CdLi<sub>2</sub>S<sub>2</sub>SiTe<sub>2</sub> [C2] by HSE06 => theoretical VBM–CBM gap 2.64 eV
Sn7O8 [F-43m] by HSE06 => theoretical VBM–CBM gap 2.28 eV
N<sub>2</sub>O<sub>7</sub>Ti<sub>5</sub> [C2/m] by HSE06 => theoretical VBM–CBM gap 2.41 eV
Be<sub>3</sub>N<sub>3</sub>OP [Cmc2<sub>1</sub>] by HSE06 => theoretical VBM–CBM gap 7.00 eV
ClPZn<sub>2</sub> [Pna2<sub>1</sub>] by HSE06 => theoretical VBM–CBM gap 2.99 eV
NiAs2 [Pbca] by HSE06 => theoretical VBM–CBM gap 0.00 eV [experiment: NiAs2 (β, rammelsbergite, marcasite type, Pnnm): band gap 0.05 eV (ceramic, approximate thermal gap from 400-500 K data, sintered sample, resistivity versus temperature)]
La<sub>2</sub>O<sub>4</sub>Sr [R-3m] by HSE06 => theoretical VBM–CBM gap 5.20 eV
Mg<sub>2</sub>Na<sub>2</sub>Ru<sub>3</sub>Zr<sub>4</sub> [I4/mmm] by r2SCAN => theoretical VBM–CBM gap 0.00 eV
LiMgNb<sub>6</sub>O<sub>11</sub>Sc [P3m1] by HSE06 => theoretical VBM–CBM gap 1.13 eV
HgO<sub>7</sub>Zn<sub>6</sub> [R3] by HSEsol => theoretical VBM–CBM gap 1.56 eV
CdMgP<sub>4</sub>Si<sub>2</sub> [I-4] by r2SCAN => theoretical VBM–CBM gap 1.72 eV
Cl<sub>3</sub>Cu<sub>3</sub>I<sub>3</sub>Tm [C2/m] by HSE06 (remark: 4f levels left out) => theoretical VBM–CBM gap 3.00 eV
Mg<sub>31</sub>O<sub>64</sub>Pd<sub>2</sub>Zr<sub>15</sub> [Pm] by HSE06 => theoretical VBM–CBM gap 2.43 eV
Hf<sub>3</sub>O<sub>8</sub>Sn [P2/c] by HSE06 => theoretical VBM–CBM gap 5.83 eV
vanadia [C2/m] by DD-RSH-CAM => theoretical VBM–CBM gap 3.32 eV [experiment: V2O5 (orthorhombic layered (Pmmn)): optical gap 2.38 eV (optical reflectance)]
Au<sub>2</sub>B<sub>4</sub>NbTi<sub>2</sub> [R-3m], no spin by r2SCAN => theoretical VBM–CBM gap 0.00 eV